DFT results

| Formula | Symmetry | Case | Method | Remark | Result | expt. |
|---|---|---|---|---|---|---|
| orthorhombic CuBaF₄ | Cmc2₁, orthorhombic | - | DFT-PBEsol | - | cell parameter a 4.302 angstrom; lattice parameter b 14.00 angstrom; c 5.593 angstrom; density ρ 5.459 g cm⁻³; ⟨dNN⟩ 2.085 angstrom; minimum first-shell distance around Cu 1.928 angstrom | a = 4.476, b = 13.972, c = 5.551 Å (on the paper's own axes) |
| orthorhombic In₃AuEu₂ | Cmcm, orthorhombic | - | PBE+U | - | cell parameter a 9.940 angstrom; lattice parameter b 17.19 angstrom; c 7.958 angstrom | - |
| TiTaWMo | Cmm2 | -0.8% biaxial strain in the (010) plane | DFT (LDA) | - | cell parameter a 3.142 angstrom; lattice parameter b 4.560 angstrom; c 8.691 angstrom; density ρ 13.57 g cm⁻³; ⟨dNN⟩ 2.652 angstrom; minimum first-shell distance around Ta 2.705 angstrom | - |
| monoclinic nickel thiophosphate | C2/m, monoclinic | - | PBE+D3(BJ) | not the ground state | cell parameter a 5.763 angstrom; lattice parameter b 9.972 angstrom; c 6.454 angstrom; density ρ 3.489 g cm⁻³; ⟨dNN⟩ 2.120 angstrom; ∠(a, c) of the conventional cell 107.5 degrees | a = 5.816, b = 10.074, c = 6.621 Å (monoclinic layered, single crystal, 293 K, single-crystal XRD, on the paper's own axes) |
| Hf3Zr3N4 | C2/m | -1.5% uniaxial strain along [001] | DFT-PBE | - | cell parameter a 15.84 angstrom; lattice parameter b 3.258 angstrom; c 5.537 angstrom; density ρ 10.14 g cm⁻³; ⟨dNN⟩ 2.267 angstrom; minimum first-shell distance around Zr 2.266 angstrom | - |
| Al₂Ti₅C₃ MAX phase | - | -1% uniaxial strain along [1-100] | DFT-PBEsol | - | cell parameter a 3.025 angstrom; c 48.28 angstrom; density ρ 4.262 g cm⁻³; ⟨dNN⟩ 2.234 angstrom; minimum first-shell distance around C 2.048 angstrom; d_max from C to its first coordination shell 2.175 angstrom | unstrained Al2Ti5C3 (R-3m): a = 3.064, c = 48.23 Å (powder, X-ray diffraction) |
| orthorhombic MnPbCl₆ | Pmma, orthorhombic | - | rVV10 | - | cell parameter a 6.443 angstrom; lattice parameter b 10.76 angstrom; c 6.160 angstrom; density ρ 3.693 g cm⁻³; ⟨dNN⟩ 2.597 angstrom | - |
| orthorhombic Si₂CGe | Pmm2, orthorhombic | - | DFT-PBEsol | - | cell parameter a 3.411 angstrom; lattice parameter b 3.553 angstrom; c 5.083 angstrom; density ρ 3.795 g cm⁻³; ⟨dNN⟩ 2.077 angstrom | - |
| tetragonal Pd₂SrAs₂ | I4/mmm, tetragonal | +2% biaxial strain in the (001) plane | DFT-r2SCAN | - | cell parameter a 4.483 angstrom; c 10.12 angstrom; density ρ 7.355 g cm⁻³; ⟨dNN⟩ 2.725 angstrom; minimum first-shell distance around As 2.554 angstrom; d_max from As to its first coordination shell 2.568 angstrom | unstrained Pd2SrAs2 (ThCr2Si2-type, collapsed tetragonal, I4/mmm): a = 4.376, c = 10.167 Å (powder XRD) |
| monoclinic nickel gallium sulfide | C2/m, monoclinic | +0.5% uniaxial strain along [010] | rev-vdW-DF2 | - | cell parameter a 6.263 angstrom; lattice parameter b 3.631 angstrom; c 12.00 angstrom; density ρ 3.971 g cm⁻³; ⟨dNN⟩ 2.285 angstrom; minimum first-shell distance around S 2.235 angstrom | - |
| monoclinic zinc tungstate | P2/c, monoclinic | +2% biaxial strain in the (100) plane | DFT-PBE | - | cell parameter a 4.655 angstrom; lattice parameter b 5.935 angstrom; c 5.078 angstrom; density ρ 7.416 g cm⁻³; ⟨dNN⟩ 1.899 angstrom; minimum first-shell distance around W 1.815 angstrom | ZnWO4 (P2/c): a = 4.699, b = 5.729, c = 4.937 Å (single crystal, 293 K, single-crystal X-ray diffraction, on the paper's own axes); unstrained ZnWO4 (wolframite, P2/c): density = 7.872 g/cm³ (298 K, X-ray diffraction) |
| Y2Re4SiGeC2 | Amm2 | - | DFT-PBE | - | cell parameter a 7.376 angstrom; lattice parameter b 3.968 angstrom; c 10.89 angstrom; density ρ 10.91 g cm⁻³; ⟨dNN⟩ 2.212 angstrom; minimum first-shell distance around Y 2.740 angstrom | - |
| monoclinic ordered Al₂S₁.₅Se₁.₅ | P2/m, monoclinic | +1.5% uniaxial strain along [100] | PBE+D3(BJ) | - | cell parameter a 6.251 angstrom; lattice parameter b 3.542 angstrom; c 8.989 angstrom; density ρ 3.680 g cm⁻³; ⟨dNN⟩ 2.405 angstrom; minimum first-shell distance around Se 2.436 angstrom | - |
| orthorhombic NiCo₃Si₈ | Cmmm, orthorhombic | - | DFT-PBEsol | - | cell parameter a 7.518 angstrom; lattice parameter b 10.65 angstrom; c 3.764 angstrom; density ρ 5.069 g cm⁻³; ⟨dNN⟩ 2.294 angstrom; minimum first-shell distance around Ni 2.322 angstrom | - |
| trigonal SnMnNP | P3m1, trigonal | - | DFT-PBEsol | - | cell parameter a 3.321 angstrom; c 6.722 angstrom; density ρ 5.655 g cm⁻³; ⟨dNN⟩ 2.037 angstrom; minimum first-shell distance around P 2.194 angstrom; d_max from P to its first coordination shell 2.194 angstrom | - |
| rhombohedral cadmium metastannate | R32, rhombohedral | +1.5% uniaxial strain along [1-100] | DFT-PBEsol | - | cell parameter a 5.632 angstrom; c 14.37 angstrom; density ρ 7.127 g cm⁻³; ⟨dNN⟩ 2.113 angstrom; minimum first-shell distance around O 2.064 angstrom; d_max from O to its first coordination shell 2.207 angstrom | unstrained CdSnO3 (perovskite type, Pnma): density = 7.615 g/cm³ (X-ray cell volume) |